First-principles data

With GGA-PBEsol, we obtain for Mg6S4SeTe (P3m1) a calculated smallest direct gap of 1.159 eV.

Calculations on CoTiF6 (Fm-3m) (-1.5% biaxial strain in the (001) plane) with AM05 (remark: not the ground state) yield a net magnetic moment of 0.38 μB per atom.

With LAK, we obtain for BaB$_6$ (Pm$\bar{3}$m, no. 221) (remark: without LO-TO splitting) a highest zone-center phonon frequency of 1117 cm⁻¹.

With SevenNet-l3i5 (machine-learned potential), we obtain for Fe$_2$SeTe (P$\bar{6}$m2, no. 187) (ε = +3% along [1$\bar{1}$00], all other strain components zero) an energy relative to the unstrained cell of 8.347 meV/atom and a uniaxial stress, positive in tension of 5.185 GPa.

Calculations on Sn$_2$GeSi$_5$ (Cmm2, no. 35) with r²SCAN yield a hole mass (harmonic mean over directions) of 0.158 m_e.

Calculations on CrKRb$_2$F$_6$ (Fm$\bar{3}$m, no. 225) (keeping the Rb$_2$AgCrF$_6$ lattice) with SevenNet-l3i5 (machine-learned potential) yield a bulk modulus of 49 GPa.

Calculations on CoRh (P$\bar{6}$m2, no. 187) with MS2 yield a net magnetic moment of 1.34 μB per atom.

With mBJ, we obtain for HfSiS (P4/nmm, no. 129) (+1% biaxial strain parallel to (001)) a calculated smallest direct gap of 0.419 eV.

With GGA-PBEsol, we obtain for YLuSi2O7 (C2) a lattice constant a of 6.802 Å, a lattice constant b of 8.893 Å, a lattice constant c of 4.739 Å, a density of 5.115 g/cm³, a mean distance to the nearest neighbour of 1.742 Å and a β of the conventional cell of 101.9 °.

Calculations on monoclinic BaBiO3 (C2/m) (+2.25% shear strain between [010] and [001]) with RPBE yield a calculated band gap of 0.00 eV.

With GGA-PBEsol, we obtain for Al$_2$YLaO$_6$ (R32, no. 155) (+0.8% biaxial strain parallel to (0001)) an energy relative to the unstrained cell of 1.858 meV/atom and a mean in-plane stress, positive in tension of 3.634 GPa.

Calculations on Ge$_3$Si (Pmn2$_1$, no. 31) (-0.75% uniaxial strain parallel to [001]) with GFN1-xTB (tight binding) yield a calculated band gap of 0.16 eV.

Calculations on B2 PdTi (Pm-3m) with EAM (force field) yield a volume of 16.8 Å³ per atom. As measured, PdTi (Pm-3m) has a volume of 16.08 Å³/atom (diffraction).

Calculations on L12 Al$_3$Lu (Pm$\bar{3}$m, no. 221) (+1% biaxial strain parallel to (001)) with GGA-PBEsol (remark: without LO-TO splitting) yield a highest zone-center phonon frequency of 284 cm⁻¹.

With GGA-PBEsol, we obtain for GaInNAs (R3m, no. 160) (-1.5% uniaxial strain parallel to [11$\bar{2}$0]) a lattice constant c of 19.89 Å, a density of 6.116 g/cm³, a mean distance to the nearest neighbour of 2.229 Å, a shortest distance from In to its first shell of neighbours of 2.172 Å, a longest distance from In to its first shell of neighbours of 2.172 Å and a mean transverse strain of 0.424 %.

With LDA, we obtain for Sn$_3$CGe$_2$ (P3m1, no. 156) a shear modulus (Hill average) of 41.77 GPa, a Young's modulus (Hill average) of 104.5 GPa, an elastic constant C11 of 124.2 GPa, an elastic constant C12 of 43.86 GPa, an elastic constant C13 of 33.72 GPa and an elastic constant C33 of 158.6 GPa.

With r²SCAN, we obtain for LaTeCl (P4/nmm, no. 129) (-1.2% uniaxial strain parallel to [110]) a volume of 28.6 Å³ per atom.

With GGA-PBE, we obtain for Si$_2$GeO$_6$ (C222, no. 21) a volume of 14.9 Å³ per atom.

With GGA-PBEsol, we obtain for AlGaSb$_2$ (P3m1, no. 156) (-1.5% biaxial strain parallel to (10$\bar{1}$0)) a volume of 28.3 Å³ per atom.

Calculations on a free-standing 2D crystal of BiSbSe$_3$ with GGA-PBE yield an electron affinity of 5.05 eV.

Calculations on Pd2Ni2SiGe3 (Pm) (-1% biaxial strain in the (001) plane) with GGA-PBEsol yield a density of states within about 0.2 eV of the Fermi level of 0.318 states/eV per atom, an energy relative to the unstrained cell of 1.954 meV/atom and a mean in-plane stress, positive in tension of -2.163 GPa.

Calculations on HAsTe$_3$ (R$\bar{3}$, no. 148) with PBE+D3 yield a formation energy of 0.23 eV per atom.

With Stillinger-Weber (force field), we obtain for ZnCd$_5$SSe$_5$ (Pm, no. 6) a bulk modulus of 58 GPa.

With revTPSS, we obtain for a free-standing 2D crystal of GeSe (uniaxial Δa/a$_0$ = +1.5%, with a the shortest lattice vector) an electron affinity of 3.41 eV.